Calculated properties

Q: What does r2SCAN+SOC give for NiAs-type NbS (space group P63/mmc) (-1% uniaxial strain along [1-100])?
A: The cell volume per atom is 15.6 Å^3/atom.
In experiments on unstrained NbS (P63/mmc), the volume is 15.42 Å³/atom (diffraction).

Q: What does r²SCAN give for La4CSeS2 (space group P2/m, monoclinic)?
A: The formation energy per atom is -1.86 eV/atom.